Calculated properties

LaAgGa (P-6m2) was studied in DFT (r2SCAN), where its Ag-site V_zz equals 20.0 ×10²¹ V/m², its asymmetry parameter of the electric field gradient at Ag equals 0.00, its Ga-site V_zz equals 7.48 ×10²¹ V/m², its asymmetry parameter of the electric field gradient at Ga equals 0.00, its unsigned quadrupole coupling constant (QCC) of Ga equals 30.9 MHz and its highest ν_NQR(Ga) equals 15.5 MHz.
LaGa2Al (#40) was studied in DFT (r2SCAN), where its La-site V_zz equals -1.88 ×10²¹ V/m², its asymmetry parameter of the electric field gradient at La equals 0.56, its unsigned quadrupole coupling constant (QCC) of La equals 9.34 MHz, its highest ν_NQR(La) equals 1.94 MHz, its Al-site V_zz equals -0.20 ×10²¹ V/m² and its asymmetry parameter of the electric field gradient at Al equals 0.86.
Within DFT (r2SCAN), Mg2Ir3Ge2 (#166) is found to have a Mg-site V_zz of -1.39 ×10²¹ V/m², an asymmetry parameter of the electric field gradient at Mg of 0.00, an unsigned quadrupole coupling constant (QCC) of Mg of 6.69 MHz, a highest ν_NQR(Mg) of 2.01 MHz, a Ge-site V_zz of 9.62 ×10²¹ V/m² and an asymmetry parameter of the electric field gradient at Ge of 0.00.
CaRh6SiP3 (#187) was studied in DFT (r2SCAN), where its Ca-site V_zz equals -1.07 ×10²¹ V/m², its asymmetry parameter of the electric field gradient at Ca equals 0.00, its unsigned quadrupole coupling constant (QCC) of Ca equals 1.05 MHz, its highest ν_NQR(Ca) equals 0.226 MHz, its Si-site V_zz equals -0.22 ×10²¹ V/m² and its asymmetry parameter of the electric field gradient at Si equals 0.00.
Na3Mn2Cl8 (#12) was studied in r²SCAN+U+rVV10, where its Mn-site V_zz equals -1.53 ×10²¹ V/m², its asymmetry parameter of the electric field gradient at Mn equals 0.60, its unsigned quadrupole coupling constant (QCC) of Mn equals 12.2 MHz and its highest ν_NQR(Mn) equals 3.45 MHz.
Ti5Ni4P4 (#87) was studied in DFT (r2SCAN), where its Ni-site V_zz equals 2.66 ×10²¹ V/m², its asymmetry parameter of the electric field gradient at Ni equals 0.08, its unsigned quadrupole coupling constant (QCC) of Ni equals 10.4 MHz, its highest ν_NQR(Ni) equals 5.21 MHz, its P-site V_zz equals 0.75 ×10²¹ V/m² and its asymmetry parameter of the electric field gradient at P equals 0.20.
Ca2Pt3AuSn4 (P-4m2) was studied in DFT (r2SCAN), where its Ca-site V_zz equals 0.59 ×10²¹ V/m², its asymmetry parameter of the electric field gradient at Ca equals 0.60, its unsigned quadrupole coupling constant (QCC) of Ca equals 0.584 MHz and its highest ν_NQR(Ca) equals 0.121 MHz.
Within DFT (r2SCAN), BaPd(PO4)2 (#12) is found to have a Ba-site V_zz of -15.4 ×10²¹ V/m², an asymmetry parameter of the electric field gradient at Ba of 0.23, an unsigned quadrupole coupling constant (QCC) of Ba of 88.0 MHz, a highest ν_NQR(Ba) of 44.4 MHz, a P-site V_zz of -2.55 ×10²¹ V/m² and an asymmetry parameter of the electric field gradient at P of 0.19.
Within DFT (r2SCAN), HfTi2IrAu2Al3 (#38) is found to have a Hf-site V_zz of -5.53 ×10²¹ V/m², an asymmetry parameter of the electric field gradient at Hf of 0.78, an unsigned quadrupole coupling constant (QCC) of Hf of 451 MHz, a highest ν_NQR(Hf) of 90.3 MHz, a Ti-site V_zz of -1.59 ×10²¹ V/m² and an asymmetry parameter of the electric field gradient at Ti of 0.61.
CaMgAu2Zn2 (#164) was studied in DFT (r2SCAN), where its Ca-site V_zz equals -1.01 ×10²¹ V/m², its asymmetry parameter of the electric field gradient at Ca equals 0.00, its unsigned quadrupole coupling constant (QCC) of Ca equals 0.997 MHz, its highest ν_NQR(Ca) equals 0.214 MHz, its Mg-site V_zz equals 0.40 ×10²¹ V/m² and its asymmetry parameter of the electric field gradient at Mg equals 0.00.
KHg6 (#62) was studied in DFT (r2SCAN), where its K-site V_zz equals 0.62 ×10²¹ V/m², its asymmetry parameter of the electric field gradient at K equals 0.28, its unsigned quadrupole coupling constant (QCC) of K equals 0.900 MHz and its highest ν_NQR(K) equals 0.456 MHz.
PbBeF4 (#141) was studied in DFT (r2SCAN), where its Pb-site V_zz equals -7.84 ×10²¹ V/m², its asymmetry parameter of the electric field gradient at Pb equals 0.00, its Be-site V_zz equals -0.044 ×10²¹ V/m², its asymmetry parameter of the electric field gradient at Be equals 0.00, its unsigned quadrupole coupling constant (QCC) of Be equals 0.057 MHz and its highest ν_NQR(Be) equals 0.028 MHz.
LiPb2SbSe4 (#74) was studied in r²SCAN+rVV10, where its Li-site V_zz equals -0.02 ×10²¹ V/m², its Sb-site V_zz equals -6.79 ×10²¹ V/m², its asymmetry parameter of the electric field gradient at Sb equals 0.08, its unsigned quadrupole coupling constant (QCC) of Sb equals 89.1 MHz and its highest ν_NQR(Sb) equals 26.7 MHz.
Within r²SCAN+U, Sr2NpMoO6 (#14) is found to have a Sr-site V_zz of -4.82 ×10²¹ V/m², an asymmetry parameter of the electric field gradient at Sr of 0.28, an unsigned quadrupole coupling constant (QCC) of Sr of 35.5 MHz, a highest ν_NQR(Sr) of 5.88 MHz, a Mo-site V_zz of -0.51 ×10²¹ V/m² and an asymmetry parameter of the electric field gradient at Mo of 0.83.
Y3Ag3SbS8 (R-3m) was studied in DFT (r2SCAN), where its Ag-site V_zz equals 0.61 ×10²¹ V/m², its asymmetry parameter of the electric field gradient at Ag equals 0.35, its Y-site V_zz equals 3.60 ×10²¹ V/m², its asymmetry parameter of the electric field gradient at Y equals 0.05, its Sb-site V_zz equals -2.99 ×10²¹ V/m² and its asymmetry parameter of the electric field gradient at Sb equals 0.00.
CaY2Se3 (#71) was studied in DFT (r2SCAN), where its Ca-site V_zz equals -0.42 ×10²¹ V/m², its asymmetry parameter of the electric field gradient at Ca equals 0.01, its unsigned quadrupole coupling constant (QCC) of Ca equals 0.410 MHz, its highest ν_NQR(Ca) equals 0.088 MHz, its Y-site V_zz equals 0.63 ×10²¹ V/m² and its asymmetry parameter of the electric field gradient at Y equals 0.51.
Within r²SCAN+rVV10, HfZr2Se6 (P-3m1) is found to have a Hf-site V_zz of -4.53 ×10²¹ V/m², an asymmetry parameter of the electric field gradient at Hf of 0.00, an unsigned quadrupole coupling constant (QCC) of Hf of 369 MHz, a highest ν_NQR(Hf) of 79.1 MHz, a Zr-site V_zz of -2.35 ×10²¹ V/m² and an asymmetry parameter of the electric field gradient at Zr of 0.00.
Sr2MgAg3Sn4 (P-4m2) was studied in DFT (r2SCAN), where its Sr-site V_zz equals 2.92 ×10²¹ V/m², its asymmetry parameter of the electric field gradient at Sr equals 0.10, its unsigned quadrupole coupling constant (QCC) of Sr equals 21.5 MHz, its highest ν_NQR(Sr) equals 3.59 MHz, its Mg-site V_zz equals -0.57 ×10²¹ V/m² and its asymmetry parameter of the electric field gradient at Mg equals 0.00.
Within DFT (r2SCAN), Tl3HSe2O8 (#12) is found to have a H-site V_zz of -0.36 ×10²¹ V/m², an asymmetry parameter of the electric field gradient at H of 0.51, an unsigned quadrupole coupling constant (QCC) of H of 0.025 MHz, a highest ν_NQR(H) of 0.022 MHz, a Se-site V_zz of 6.02 ×10²¹ V/m² and an asymmetry parameter of the electric field gradient at Se of 0.17.
Within DFT (r2SCAN), BaAgSn (#194) is found to have a Sn-site V_zz of -9.73 ×10²¹ V/m² and an asymmetry parameter of the electric field gradient at Sn of 0.00.
Within r²SCAN+rVV10, C12H8FeMoN2O4 (#11) is found to have a Fe-site V_zz of 13.3 ×10²¹ V/m², an asymmetry parameter of the electric field gradient at Fe of 0.42, a Mo-site V_zz of -1.62 ×10²¹ V/m², an asymmetry parameter of the electric field gradient at Mo of 0.13, an unsigned quadrupole coupling constant (QCC) of Mo of 0.859 MHz and a highest ν_NQR(Mo) of 0.257 MHz.
Mg3Ag (#185) was studied in DFT (r2SCAN), where its Ag-site V_zz equals -2.30 ×10²¹ V/m² and its asymmetry parameter of the electric field gradient at Ag equals 0.41.
ZnIn6Ga3 (P21/c) was studied in DFT (r2SCAN), where its Zn-site V_zz equals -1.43 ×10²¹ V/m², its asymmetry parameter of the electric field gradient at Zn equals 0.13, its unsigned quadrupole coupling constant (QCC) of Zn equals 4.21 MHz and its highest ν_NQR(Zn) equals 1.26 MHz.
Ca2Ir3PdGa4 (#115) was studied in DFT (r2SCAN), where its Ca-site V_zz equals 0.96 ×10²¹ V/m², its asymmetry parameter of the electric field gradient at Ca equals 0.75, its unsigned quadrupole coupling constant (QCC) of Ca equals 0.943 MHz, its highest ν_NQR(Ca) equals 0.190 MHz, its Pd-site V_zz equals 10.6 ×10²¹ V/m² and its asymmetry parameter of the electric field gradient at Pd equals 0.00.
Within DFT (r2SCAN), Co3GaGe2 (#191) is found to have a Co-site V_zz of -4.22 ×10²¹ V/m², an asymmetry parameter of the electric field gradient at Co of 0.57, an unsigned quadrupole coupling constant (QCC) of Co of 42.9 MHz, a highest ν_NQR(Co) of 8.89 MHz, a Ga-site V_zz of 23.1 ×10²¹ V/m² and an asymmetry parameter of the electric field gradient at Ga of 0.02.
Within r²SCAN+U, Na2CeYF8 (I-4m2) is found to have an Y-site V_zz of -0.36 ×10²¹ V/m², an asymmetry parameter of the electric field gradient at Y of 0.00, a F-site V_zz of 2.01 ×10²¹ V/m² and an asymmetry parameter of the electric field gradient at F of 0.52.
Measurements on BaCO3 (Pnma) find a field gradient asymmetry of 0.33 (for Ba, by nuclear magnetic resonance) and a quadrupole coupling of 17.4 MHz (for Ba, for ¹³⁷Ba, by nuclear magnetic resonance). witherite (BaCO3) (#62) was studied in DFT (r2SCAN), where its Ba-site V_zz equals 3.05 ×10²¹ V/m², its asymmetry parameter of the electric field gradient at Ba equals 0.37, its unsigned quadrupole coupling constant (QCC) of Ba equals 17.4 MHz, its highest ν_NQR(Ba) equals 8.91 MHz, its C-site V_zz equals 3.07 ×10²¹ V/m² and its asymmetry parameter of the electric field gradient at C equals 0.01.
Within r²SCAN+U, Ca2WMoO6 (#14) is found to have a Mo-site V_zz of 4.69 ×10²¹ V/m², an asymmetry parameter of the electric field gradient at Mo of 0.52, an unsigned quadrupole coupling constant (QCC) of Mo of 2.49 MHz and a highest ν_NQR(Mo) of 0.713 MHz.
CsAc2PtO5 (#127) was studied in DFT (r2SCAN), where its Cs-site V_zz equals -11.7 ×10²¹ V/m², its asymmetry parameter of the electric field gradient at Cs equals 0.00, its unsigned quadrupole coupling constant (QCC) of Cs equals 0.969 MHz, its highest ν_NQR(Cs) equals 0.208 MHz, its Ac-site V_zz equals 29.1 ×10²¹ V/m² and its asymmetry parameter of the electric field gradient at Ac equals 0.06.
Within r²SCAN+rVV10, SrAu2Sb2 (P21/m) is found to have a Sr-site V_zz of 0.59 ×10²¹ V/m², an asymmetry parameter of the electric field gradient at Sr of 0.41, an unsigned quadrupole coupling constant (QCC) of Sr of 4.35 MHz and a highest ν_NQR(Sr) of 0.715 MHz.
Within DFT (r2SCAN), La4Rh7Bi6 (Im-3m) is found to have a La-site V_zz of 17.2 ×10²¹ V/m², an asymmetry parameter of the electric field gradient at La of 0.00, an unsigned quadrupole coupling constant (QCC) of La of 85.4 MHz, a highest ν_NQR(La) of 18.3 MHz, a Bi-site V_zz of 28.0 ×10²¹ V/m² and an asymmetry parameter of the electric field gradient at Bi of 0.00.
BaRuVO6 (#149) was studied in DFT (r2SCAN), where its O-site V_zz equals 3.86 ×10²¹ V/m², its asymmetry parameter of the electric field gradient at O equals 0.34, its unsigned quadrupole coupling constant (QCC) of O equals 2.39 MHz and its highest ν_NQR(O) equals 0.702 MHz.